{"compound": "In2Ga2AsSb3", "space_group": "No. 25", "system": "-2% biaxial strain in the (100) plane", "method": "DFT (PBEsol)", "energy relative to the unstrained cell [meV/atom]": 7.097, "mean in-plane stress, positive in tension [GPa]": -1.901}
{"compound": "CsCl-type cobalt monosilicide", "space_group": "No. 221", "system": "+4.5% shear strain between [001] and [110]", "method": "OFR2", "density of states within about 0.2 eV of the Fermi level [states/eV per atom]": 0.792, "mean Fermi velocity [10⁵ m/s]": 2.352, "spin polarisation near the Fermi level [%]": -67.48, "largest spin moment on one atom [μB]": 0.695, "energy relative to the unstrained cell [meV/atom]": 6.234, "shear stress [GPa]": 4.115}
{"compound": "Sc2SnN", "space_group": "R-3m", "method": "DFT (PBEsol)", "bulk modulus [GPa]": 116}
{"compound": "CoCuGa2", "space_group": "No. 119", "method": "hybrid DFT (HSE06)", "volume [Å³ per atom]": 12.5}
{"compound": "BaScGaTe4", "space_group": "No. 111", "method": "DFT (PBEsol)", "formation energy [eV per atom]": -1.00}
{"compound": "In5As4Sb", "space_group": "R3m", "method": "DFT (PBEsol)", "lowest optical phonon at the zone centre (negative if imaginary) [cm⁻¹]": 26.82}
{"compound": "Ba3PtAu2P3", "space_group": "No. 155", "method": "r2SCAN+rVV10", "density of states within about 0.2 eV of the Fermi level [states/eV per atom]": 0.163}
{"compound": "tetradymite-type Bi2Se2Te", "system": "+1.5% biaxial strain in the (0001) plane", "method": "HSE06+D3(BJ)", "remark": "without LO-TO splitting", "highest zone-center phonon frequency [cm⁻¹]": 175, "observed": "unstrained Bi2Se2Te (rhombohedral tetradymite-type, R-3m): highest zone-centre phonon 159 cm⁻¹ (300 K, polarised micro-Raman)"}
{"compound": "Rb4TeSeS4", "space_group": "Cm", "method": "WC", "hole mass (harmonic mean over directions) [m_e]": 2.630}
{"compound": "Rb2SrIn", "space_group": "No. 123", "method": "hybrid DFT (HSE06)", "lowest optical phonon at the zone centre (negative if imaginary) [cm⁻¹]": 27.12}
{"compound": "Sr4ZnAu", "space_group": "No. 123", "method": "r2SCAN-L", "remark": "doubtful: it includes the strain energy of another functional's geometry", "formation energy [eV per atom]": -0.25}
{"compound": "CrAu4", "space_group": "No. 12", "method": "MS-PBEl", "volume [Å³ per atom]": 16.6}
{"compound": "InAl5As4P2", "space_group": "No. 156", "method": "DFT (LDA)", "remark": "doubtful: it includes the strain energy of another functional's geometry", "formation energy [eV per atom]": -0.46}
{"compound": "TaGe2", "space_group": "Fddd", "method": "LAK", "density of states within about 0.2 eV of the Fermi level [states/eV per atom]": 0.287}
{"compound": "Mg3Zn2STe4", "space_group": "No. 8", "method": "DFT (r2SCAN)", "calculated band gap [eV]": 2.30}
{"compound": "Cu2InGaTe4", "space_group": "No. 121", "method": "DFT (LDA)", "elastic constant C44 [GPa]": 30.50, "Poisson's ratio (Hill average)": 0.325, "longitudinal speed of sound in a polycrystal [km/s]": 3.761, "transverse speed of sound in a polycrystal [km/s]": 1.917, "elastic Debye temperature [K]": 210.8}
{"compound": "IrInS", "space_group": "No. 31", "method": "DFT (r2SCAN)", "volume [Å³ per atom]": 18.5}
{"compound": "HfV2", "space_group": "I4/mmm", "method": "DFT (LDA)", "volume [Å³ per atom]": 15.3, "observed": "HfV2 (Fd-3m): volume 16.87 Å³/atom (diffraction)"}
{"compound": "Ba2TlSbO6", "space_group": "I4/m", "system": "at 12 GPa", "method": "DFT (PBEsol)", "remark": "without LO-TO splitting", "highest zone-center phonon frequency [cm⁻¹]": 762}
{"compound": "Ba3SrHf4O12", "space_group": "No. 38", "system": "+2.4% biaxial strain in the (001) plane", "method": "DFT (PBEsol)", "lattice constant a [Å]": 8.448, "lattice constant b [Å]": 8.451, "lattice constant c [Å]": 8.198, "density [g/cm³]": 7.976, "mean distance to the nearest neighbour [Å]": 2.232, "shortest distance from O to its first shell of neighbours [Å]": 2.053}
{"compound": "rutile stannic oxide", "system": "-2.4% biaxial strain in the (100) plane", "method": "PET-OMat-S+D3(BJ) (machine-learned potential)", "energy relative to the unstrained cell [meV/atom]": 11.66, "mean in-plane stress, positive in tension [GPa]": -6.717}
{"compound": "ordered Zr0.5Ti0.5Ni3", "space_group": "No. 65", "method": "DFT (LDA)", "formation energy [eV per atom]": -0.44}
{"compound": "In2GeSTe2", "space_group": "P3m1", "method": "AM05", "volume [Å³ per atom]": 25.9}
{"compound": "Cs2PtH2", "space_group": "I4/mmm", "method": "MS2", "volume [Å³ per atom]": 26.2}